DFT results

With DFT (r2SCAN), we obtain for LuSb3O6 in R-3 a rigidity modulus of 36 GPa and an elastic modulus (E) of 87 GPa.
Calculations on Ba$_{2}$SrSn$_{2}$O$_{7}$ (barium strontium tin oxide) in No. 139 with DFT (r2SCAN) yield a rigidity modulus of 69 GPa and an elastic modulus (E) of 176 GPa.
Calculations on Nb8V in I4/mmm with DFT (r2SCAN) yield a rigidity modulus of 31 GPa and an elastic modulus (E) of 88 GPa.
Calculations on the Sr-Ag compound SrAg$_{2}$ in No. 74 with DFT (r2SCAN) yield a rigidity modulus of 19 GPa and an elastic modulus (E) of 50 GPa.
With r²SCAN+U, we obtain for Cu$_{2}$ZnMn$_{3}$O$_{8}$ (copper zinc manganese oxide) in No. 212 a rigidity modulus of 62 GPa and an elastic modulus (E) of 165 GPa.
Calculations on corundum-type V2O3 in R-3c with DFT (r2SCAN) yield a rigidity modulus of 92 GPa and an elastic modulus (E) of 239 GPa. In experiments on it, the shear modulus is 81.2 GPa (α-Al2O3 type (trigonal), single crystal, 298 K, Hill average, ultrasonic pulse).
With DFT (r2SCAN), we obtain for Ca3PbSe4 in Pmmm a rigidity modulus of 33 GPa and an elastic modulus (E) of 82 GPa.
Calculations on the Rb-Ga compound RbGa$_{3}$ in No. 119 with r²SCAN+rVV10 yield a rigidity modulus of 30 GPa and an elastic modulus (E) of 72 GPa.
Calculations on Ti$_{2}$V$_{3}$C$_{4}$ (titanium vanadium carbide) in No. 12 with DFT (r2SCAN) yield a rigidity modulus of 159 GPa and an elastic modulus (E) of 389 GPa.
With DFT (r2SCAN), we obtain for the Pt-Cu compound PtCu$_{7}$ in No. 225 a rigidity modulus of 67 GPa and an elastic modulus (E) of 178 GPa.
With DFT (r2SCAN), we obtain for MgTi$_{5}$N$_{6}$ (magnesium titanium nitride) in No. 12 a rigidity modulus of 201 GPa and an elastic modulus (E) of 485 GPa.
Calculations on scrutinyite-type tin dioxide with r²SCAN+rVV10 yield a rigidity modulus of 91.4 GPa and an elastic modulus (E) of 239 GPa. Experimentally, SnO2 (P42/mnm) has a shear modulus of 101.8 GPa (single crystal, average of measured elastic constants) and a Young's modulus of 262 GPa (single crystal, Voigt-Reuss-Hill average of ultrasonic elastic constants).
With DFT (r2SCAN), we obtain for the Pr-Pt compound Pr$_{3}$Pt$_{4}$ in No. 148 a rigidity modulus of 28 GPa and an elastic modulus (E) of 77 GPa.
Calculations on cubic BaFeO$_{3}$ in No. 221 with DFT (r2SCAN) yield a rigidity modulus of 99 GPa and an elastic modulus (E) of 246 GPa.
With r²SCAN+rVV10, we obtain for the Y-Cu-In compound YCuIn in No. 189 a rigidity modulus of 47 GPa and an elastic modulus (E) of 119 GPa.
Calculations on Sr2Au2Sn in Immm with r²SCAN+rVV10 yield a rigidity modulus of 24 GPa and an elastic modulus (E) of 64 GPa.
Calculations on Cu3PSe4 in Pmn21 with r²SCAN+rVV10 yield a rigidity modulus of 31 GPa and an elastic modulus (E) of 83 GPa.
Calculations on Ni2TiSi in Fm-3m with DFT (r2SCAN) yield a rigidity modulus of 40 GPa and an elastic modulus (E) of 113 GPa.
With r²SCAN+rVV10, we obtain for Ti$_{4}$C$_{3}$S in No. 194 a rigidity modulus of 170 GPa and an elastic modulus (E) of 406 GPa.
With DFT (r2SCAN), we obtain for the Fe-Co compound Fe$_{9}$Co$_{7}$ in No. 221 a rigidity modulus of 120 GPa and an elastic modulus (E) of 300 GPa.
With DFT (r2SCAN), we obtain for the La-Cu compound La$_{4}$Cu in No. 87 a rigidity modulus of 17 GPa and an elastic modulus (E) of 42 GPa.
With r²SCAN+rVV10, we obtain for ordered Hg$_{0.5}$Cd$_{0.5}$O in No. 12 a rigidity modulus of 23 GPa and an elastic modulus (E) of 62 GPa.
With DFT (r2SCAN), we obtain for Ag8In in I4/mmm a rigidity modulus of 28 GPa and an elastic modulus (E) of 76 GPa.
With r²SCAN+U, we obtain for CaCoTi(AsO$_{4}$)$_{3}$ in No. 161 a rigidity modulus of 45 GPa and an elastic modulus (E) of 119 GPa.